First-principles data

Crystal  Space group  Case  Method  Result  measured
Ba8AuN2  P-1  P_N, substituted fraction x = 1/6  AM05  average DOS within approximately ±0.4 eV of the Fermi level 0.632 states/eV per atom  -
TiTa$_5$W$_6$ intermetallic  No. 71  (001) surface, 6.8 Å film  MACE-MPA-0 (machine-learned potential)  surface energy per unit area 2.91 J/m^2  -
chalcopyrite AgInS$_2$  No. 122  $\mathrm{Cu_{Ag}}$, 1 in 8  r²SCAN  theoretical largest energy gap near the Fermi level 0.638 eV; theoretical ε(lowest unoccupied) − ε(highest occupied) 0.638 eV  undoped AgInS2 (I-42d): band gap = 1.86 eV (300 K, polarized electroreflectance)
CsScS$_2$ (cesium scandium sulfide)  No. 160  (11-20) surface, 13.4 Å film  LDA  E$_{vac}$ − E$_{VBM}$ 3.94 eV  -